DFT results

Ga2Sb2Te5Se (space group No. 1), on the lattice of Ga2Al2Te5Se by r2SCAN -> theoretical minimum vertical band gap 0.755 eV
GeH2I2 (space group No. 12) by HSE06 -> theoretical minimum vertical band gap 3.191 eV
Ga2Al5P4As3 (space group No. 160), +1% biaxial strain in the (10-10) plane by HSE06 -> theoretical minimum vertical band gap 2.454 eV, strain energy 2.224 meV atom⁻¹, mean in-plane stress σ∥ (positive = tensile) 1.694 GPa
Pb2ZrO6 (space group No. 164), on the lattice of Ce2ZrO6 by HSE06 -> theoretical minimum vertical band gap 1.355 eV
BaZnO2 (space group No. 152), +1% uniaxial strain along [0001] by r2SCAN -> theoretical minimum vertical band gap 2.834 eV
La7YO12 (space group Pm), at 12 GPa by r2SCAN -> theoretical minimum vertical band gap 3.020 eV
Tl2Te (space group No. 164), +1.5% biaxial strain in the (0001) plane by SCAN -> theoretical minimum vertical band gap 0.806 eV
Sr2SnO4 (space group No. 70) by r²SCAN+D3(BJ) -> theoretical minimum vertical band gap 3.068 eV [experiment: Sr2SnO4 (Cmce): optical gap 4.6 eV (roughly, at an unstated temperature, by optical absorption)]
CaTiSiGeO7 (space group No. 1), on the lattice of CaZrSiGeO7 by HSE06 -> theoretical minimum vertical band gap 4.486 eV
Ga4P2AsSb (space group P3m1), +1.5% biaxial strain in the (0001) plane by r²SCANh -> theoretical minimum vertical band gap 0.300 eV
LiNO3 (space group No. 167) by HSE06@PBE -> theoretical minimum vertical band gap 5.587 eV
C10H4Cl2N4Te4 (space group No. 14) by HSE06+D3 -> theoretical minimum vertical band gap 1.631 eV, directionally averaged hole effective mass (harmonic mean) 1.631 m_0
RbAu2PSe4 (space group No. 23), +2.25% biaxial strain in the (001) plane by HSE06 -> theoretical minimum vertical band gap 2.350 eV, directionally averaged hole effective mass (harmonic mean) 0.734 m_0, strain energy 3.675 meV atom⁻¹, mean in-plane stress σ∥ (positive = tensile) 0.840 GPa
C11H8BrN3O (space group No. 2), at 3 GPa by HSE06+D3 -> theoretical minimum vertical band gap 3.121 eV
CsAuSe2 (space group P4/mbm), at 0.5 GPa by HSE12 -> theoretical minimum vertical band gap 2.445 eV
scheelite CaWO4, +4.5% shear strain between [110] and [001] by BLYP -> theoretical minimum vertical band gap 3.994 eV
chalcopyrite AgInTe2 by PBEsol0 -> theoretical minimum vertical band gap 1.423 eV [experiment: smallest direct gap 1.12 eV (300 K, absorption)]
BaPb2 (space group Pnma) by B3LYP (remark: doubtful) -> theoretical minimum vertical band gap 0.874 eV
KrF3 (space group P21/c), at 1.5 GPa by evGW@r²SCAN -> theoretical minimum vertical band gap 7.934 eV
Cd2SSe (space group No. 59) by r²SCAN+rVV10 -> theoretical minimum vertical band gap 0.359 eV
CaSiCl6 (space group No. 148) by HSE06 -> theoretical minimum vertical band gap 4.989 eV, directionally averaged hole effective mass (harmonic mean) 4.718 m_0
LiSr2CuO4 (space group P4/mmm) by PBEsol (remark: doubtful) -> theoretical minimum vertical band gap 0.686 eV
Sr4PbSeI2 (space group No. 10), on the lattice of Ba4PbSeI2 by MS1 -> theoretical minimum vertical band gap 0.248 eV
SF6 (space group No. 229), at 6 GPa by r2SCAN -> theoretical minimum vertical band gap 7.839 eV
ScTiTaO6 (space group P-31c) by HSE06 -> theoretical minimum vertical band gap 4.859 eV
Pb2SnSiP4 (space group No. 82) by GLLB-SC -> theoretical minimum vertical band gap 0.780 eV
Ge4SSe3 (space group Pm), -2% uniaxial strain along [010] by GW (G0W0 from PBE) -> theoretical minimum vertical band gap 1.181 eV
Ca2Ge3O8 (space group No. 12) by PBEsol -> theoretical minimum vertical band gap 3.478 eV
AlH2Br (space group No. 12) by TPSSh -> theoretical minimum vertical band gap 5.574 eV
Cs2NaScCl6 double perovskite (space group Fm-3m), on the lattice of Cs2NaTbCl6 by PBEsol+SOC -> theoretical minimum vertical band gap 3.925 eV
2H delafossite InAgO2 by WC -> theoretical minimum vertical band gap 0.973 eV [experiment: InAgO2 (3-layer polytype, R-3m): smallest direct gap 3.0 eV (powder, diffuse reflectance)]
LiAuH2 (space group No. 166) by r²SCAN50 -> theoretical minimum vertical band gap 3.528 eV